Cu4Sc3Si2 in P-62m, #189, on the lattice of Sc3Zn4Si2 by HSE06 hybrid DFT → average DOS within approximately ±0.2 eV of the Fermi level 0.414 states/eV per atom
FeCo2Si in Fm-3m, #225, -3.6% uniaxial strain along [001], other dimensions held by LAK → average DOS within approximately ±0.2 eV of the Fermi level 0.149 states/eV per atom, spin polarization near EF 81.48 %, largest on-site spin moment 3.102 μ_B [experiment: unstrained FeCo2Si (L2_1 full Heusler, Fm-3m): ordered moment 2.6 μB (for Fe, 300 K, XMCD at L2)]
Y3Ca in Pmm2, #25 by SCAN → average DOS within approximately ±0.2 eV of the Fermi level 1.957 states/eV per atom, average Fermi velocity 2.083 10⁵ m/s, relative energy E_rel (reference: P-6m2 structure) 50.42 meV per atom
CuMoNbTi in F-43m, #216, +1% biaxial strain in the (001) plane by r2SCAN+SOC → average DOS within approximately ±0.2 eV of the Fermi level 0.948 states/eV per atom, average Fermi velocity 3.421 10⁵ m/s, E_strained − E_unstrained 1.721 meV per atom, average in-plane stress (tensile positive) 1.846 GPa
CuMg2 in P6_3/mmc, #194 by r2SCAN meta-GGA → average DOS within approximately ±0.2 eV of the Fermi level 0.283 states/eV per atom, unscreened plasma energy averaged over polarisation directions 7.275 eV, Drude plasma frequency for light polarized in the basal plane 7.447 eV, c-axis Drude plasma frequency 6.919 eV, (ρλ)_avg over directions 10.66 10⁻¹⁶ Ω m², in-plane ρ0 × λ (⊥ c) 10.34 10⁻¹⁶ Ω m²
Nb4B2SnTe in P-6m2, -2.4% uniaxial strain along [11-20] by GGA-PBEsol → average DOS within approximately ±0.2 eV of the Fermi level 0.432 states/eV per atom, E_strained − E_unstrained 5.196 meV per atom, uniaxial stress (tension positive) -4.647 GPa
Cu2ZnSnSeTe3 in Cm by r2SCAN meta-GGA → average DOS within approximately ±0.2 eV of the Fermi level 0.054 states/eV per atom
PtMgSrGe2 in I-4m2, #119, +1.5% biaxial strain in the (001) plane by GGA-PBEsol → average DOS within approximately ±0.2 eV of the Fermi level 0.356 states/eV per atom, E_strained − E_unstrained 3.574 meV per atom, average in-plane stress (tensile positive) 1.745 GPa